TM gives AlPOTeSe2 (P1) a calculated smallest direct gap of 1.433 eV.
HSE06 predicts that tetragonal BaSrLaCa<sub>3</sub> (I4/mmm, no. 139) has a calculated band gap of 0.00 eV.
r2SCAN gives BeHgZn₂S₄ (beryllium mercury zinc sulfide) (R3m, no. 160) (-1.5% strain applied along the [1-100] axis) a lattice constant a of 3.748 Å, a lattice constant c of 38.14 Å, a density of 4.979 g/cm³, a mean distance to the nearest neighbour of 2.260 Å, a shortest distance from S to its first shell of neighbours of 2.078 Å and a longest distance from S to its first shell of neighbours of 2.534 Å.
PBEsol gives tetragonal V<sub>2</sub>NiSi<sub>2</sub> (P4/mbm, no. 127) a density of states within about 0.2 eV of the Fermi level of 0.847 states/eV per atom, a shear modulus (Hill average) of 114.8 GPa, a Young's modulus (Hill average) of 288.8 GPa, an elastic constant C11 of 340.4 GPa, an elastic constant C12 of 119.7 GPa and an elastic constant C13 of 156.1 GPa.
HSE06 gives Mg2Y2Cu2AsP3 (Cm) a hole mass (harmonic mean over directions) of 0.285 m_e and an energy of mixing from MgYCuP2 and MgYCuAs2 in the P3m1 structure of 8.073 meV/atom.
PET-OMat-S (machine-learned potential) predicts that rhombohedral Ga<sub>7</sub>P<sub>3</sub>As<sub>2</sub>Sb<sub>2</sub> (R3m, no. 160) (+3.6% shear strain between [11-20] and [0001]) has a lowest optical phonon at the zone centre (negative if imaginary) of 30.40 cm⁻¹.
HISS gives PbMgSnTe3 (Imm2) a calculated band gap of 0.50 eV.
PBEsol predicts that cubic Mg<sub>2</sub>Sc<sub>6</sub>N (Fm-3m, no. 225) has a lowest optical phonon at the zone centre (negative if imaginary) of 62.08 cm⁻¹.
rVV10 gives rhombohedral As<sub>2</sub>SSe<sub>2</sub> (R-3m, no. 166) (remark: doubtful: the gap is so narrow that the bands may be inverted) a hole mass (harmonic mean over directions) of 0.200 m_e.
LDA (VWN) gives tetragonal MgPtNiZn (I-4m2, no. 119) a density of states within about 0.2 eV of the Fermi level of 0.278 states/eV per atom and a mean Fermi velocity of 8.311 10⁵ m/s.
PET-OMat-S (machine-learned potential) predicts that monoclinic Cu<sub>2</sub>CdSiS<sub>2</sub>Te<sub>2</sub> (C2, no. 5) (-1% uniaxial strain along [001]) has an energy relative to the unstrained cell of 0.332 meV/atom and a uniaxial stress, positive in tension of -0.440 GPa.
HSE06 predicts that orthorhombic K<sub>2</sub>OsO<sub>2</sub>BrCl<sub>3</sub> (Fmm2, no. 42) has a formation energy of -1.29 eV/atom.
HISS gives MgNb2Rh3 (P4/mmm) (remark: without LO-TO splitting) a highest zone-center phonon frequency of 308 cm-1.
r2SCAN gives orthorhombic HfRu<sub>2</sub>TiO<sub>8</sub> (Cmmm, no. 65) a density of 6.973 g/cm³, a mean distance to the nearest neighbour of 1.971 Å, a lattice constant a of 6.556 Å, a lattice constant b of 6.584 Å, a lattice constant c of 6.140 Å and a mean distance from the Ru site to its 6 nearest neighbours of 1.982 Å.
AM05 predicts that tetragonal Mg<sub>2</sub>SiGeAs<sub>4</sub> (I-4, no. 82) has a hole mass (harmonic mean over directions) of 0.191 m_e.
PBEsol gives hexagonal MgHfZn<sub>4</sub> (P6/mmm, no. 191) a phonon-limited resistivity at 300 K of 11.0 μΩ cm.
MACE-MPA-0 (machine-learned potential) gives tetragonal Cr<sub>2</sub>NiPt<sub>5</sub> (I4/mmm, no. 139) a bulk modulus of 237 GPa.
r2SCAN predicts that Rb3CdH5 (I4/mcm) has a lowest optical phonon at the zone centre (negative if imaginary) of 38.33 cm⁻¹, a mean electronic relative permittivity of 2.905, a long-wavelength refractive index (mean over directions) of 1.704 and a birefringence (extraordinary less ordinary index) of 0.024.
r2SCAN gives β-Ga<sub>2</sub>O<sub>3</sub> (-1.5% biaxial strain in the (010) plane) a volume of 10.4 Å³/atom. In the lab, unstrained Ga2O3 (C2/m) shows a volume of 10.44 Å³/atom (273 K, diffraction).
PBEsol gives orthorhombic GaAl<sub>2</sub>P<sub>2</sub>N (Imm2, no. 44) a hole mass (harmonic mean over directions) of 0.315 m_e, a shear modulus (Hill average) of 55.44 GPa, a Young's modulus (Hill average) of 141.9 GPa, a Poisson's ratio (Hill average) of 0.280 and a Vickers hardness (empirical estimate) of 8.371 GPa.
HSE06+D3(BJ) gives trigonal Hf<sub>2</sub>PtS<sub>5</sub>Se (P3m1, no. 156) (+2% uniaxial strain along [1-100]) a lowest optical phonon at the zone centre (negative if imaginary) of 26.69 cm⁻¹.
Tersoff (force field) gives Ge3Si7 (R3m) (+1.5% biaxial strain in the (0001) plane, other dimensions held) a lowest optical phonon at the zone centre (negative if imaginary) of 69.61 cm⁻¹.
evGW0@r2SCAN predicts that H2InCl5 (P1) (on the lattice of H2GaCl5) has a calculated smallest direct gap of 6.809 eV.
r2SCAN+rVV10 predicts that InGa5BAs7 (R3m) (+3% uniaxial strain along [0001], other dimensions held) has an energy relative to the unstrained cell of 9.839 meV/atom and a uniaxial stress, positive in tension of 4.676 GPa.
PBEsol predicts that monoclinic MgBiSe<sub>2</sub>Br (C2/m, no. 12) has a lowest optical phonon at the zone centre (negative if imaginary) of 37.00 cm⁻¹, a mean electronic relative permittivity of 8.627, a mean lattice thermal conductivity at 300 K of 1.196 W/(m K), a mean lattice thermal conductivity at 300 K with a single isotope of each element of 1.206 W/(m K) and a long-wavelength refractive index (mean over directions) of 2.937.
r2SCAN predicts that cubic Sc<sub>2</sub>Zr<sub>2</sub>O<sub>7</sub> (Fd-3m, no. 227) has a mean electron effective mass of 0.71 m_e.
r2SCAN+D3(BJ) predicts that orthorhombic CsKAuBi (Ama2, no. 40) (remark: doubtful) has a hole mass (harmonic mean over directions) of 1.105 m_e.
LDA predicts that orthorhombic Na<sub>2</sub>LiTlI<sub>4</sub> (Cmmm, no. 65) (+1% biaxial strain in the (010) plane) (remark: without LO-TO splitting) has a highest zone-center phonon frequency of 212 cm-1.
MACE-MPA-0+D3(BJ) (machine-learned potential) gives rhombohedral CdAlSbS (R3m, no. 160) a lowest optical phonon at the zone centre (negative if imaginary) of 42.54 cm⁻¹.
PBEsol predicts that LuTa2Ge2 (I4/mmm) has a Drude plasma energy (mean over directions) of 4.315 eV, a Drude plasma energy (in the basal plane) of 4.858 eV, a Drude plasma energy (along c) of 2.944 eV, a resistivity times mean free path, ρλ (mean over directions) of 18.76 10⁻¹⁶ Ω m², a resistivity times mean free path, ρλ (in the basal plane) of 15.59 10⁻¹⁶ Ω m² and a resistivity times mean free path, ρλ (along c) of 31.65 10⁻¹⁶ Ω m².
r2SCAN predicts that ZrWCoSi2 (I-4m2) (-1.5% biaxial strain in the (110) plane) (remark: without LO-TO splitting) has a highest zone-center phonon frequency of 536 cm-1.
r2SCAN gives monoclinic SrC<sub>2</sub> (C2/m, no. 12) (on the lattice of CaC2) a calculated smallest direct gap of 2.527 eV.